PET-OMat-S (machine-learned potential) run on GaNi2S3 (Cm), ordered, space group Imm2 finished: atomic volume = 17.4 Å3/atom
r2SCAN run on Pb3BaO4 (P-62c) finished: atomic volume = 21.0 Å3/atom
HSE12s run on SnZnTi (P6_3/mmc) (remark: doubtful) finished: atomic volume = 18.3 Å3/atom
r2SCAN run on CuAg7 (R-3m), (0001)-plane biaxial strain: -3% finished: atomic volume = 16.1 Å3/atom
Stillinger-Weber (force field) run on ordered Hg0.6Zn0.4S (R3m), (11-20)-plane biaxial strain: +1% finished: atomic volume = 23.1 Å3/atom
rev-vdW-DF2 run on AlGa7Se5S3 (P3m1), (0001)-plane biaxial strain: +0.75% finished: atomic volume = 24.0 Å3/atom
r2SCAN+rVV10 run on C7H4Cl2O (P2_1) finished: atomic volume = 12.0 Å3/atom [measured: volume = 12.56 Å³/atom (120 K, diffraction)]
r2SCAN+D3(BJ) run on C7H6N4S (P-1), under 1 GPa pressure finished: atomic volume = 9.9 Å3/atom [measured: C7H6N4S (P-1) at ambient pressure: volume = 11.13 Å³/atom (100 K, diffraction)]
r2SCAN run on Hg3Cd2S2Se3 (Cm), (100)-plane biaxial strain: -3.6% finished: atomic volume = 27.0 Å3/atom
PET-OMat-S (machine-learned potential) run on CaTiO3 (P4mm) (remark: doubtful: it relaxed to a cell whose proportions differ from the given one's by over 8%) finished: atomic volume = 12.9 Å3/atom [measured: CaTiO3 (Pnma): volume = 11.18 Å³/atom (diffraction)]
PBEsol run on HfAg3NaTe4 (P-43m), [001] axis strained uniaxially by +2.4% finished: atomic volume = 31.3 Å3/atom
HSE06 run on PbTl2Br4 (C2/m), [100] axis strained uniaxially by -1.2% finished: atomic volume = 38.0 Å3/atom
r2SCAN run on Ni3CuV4 (Fmm2), (001)-plane biaxial strain: -1.5% finished: atomic volume = 11.6 Å3/atom
PET-OMat-S (machine-learned potential) run on Ni3Rh2 (Immm), (001)-plane biaxial strain: +1.5% finished: atomic volume = 12.4 Å3/atom
r2SCAN run on Ti3HfCN2 (P1) finished: atomic volume = 11.7 Å3/atom
PET-OMAD-S (machine-learned potential) run on Zn7PbO8 (P3m1) finished: atomic volume = 12.7 Å3/atom
r2SCAN run on Rh8HfCd3 (P3m1) finished: atomic volume = 16.1 Å3/atom
r2SCAN run on Ag3NO3Se (R3c), [1-100] axis strained uniaxially by +1.5% finished: atomic volume = 14.9 Å3/atom
r2SCAN+D3(BJ) run on CdMg2Br6 (C2/m) finished: atomic volume = 27.3 Å3/atom
PBEsol run on Al4In3P4As3 (R3m) finished: atomic volume = 23.6 Å3/atom
rVV10 run on C10H12N2O8S2 (P-1) finished: atomic volume = 10.3 Å3/atom [measured: volume = 10.53 Å³/atom (diffraction)]
SevenNet-l3i5 (machine-learned potential) run on In2NBi (P3m1) finished: atomic volume = 24.3 Å3/atom
rev-vdW-DF2 run on PAt3 (R-3), (0001)-plane biaxial strain: +1.5% finished: atomic volume = 38.3 Å3/atom
PET-MAD-S 1.6 (machine-learned potential) run on Mg6Si2NF (Fm-3m) finished: atomic volume = 15.3 Å3/atom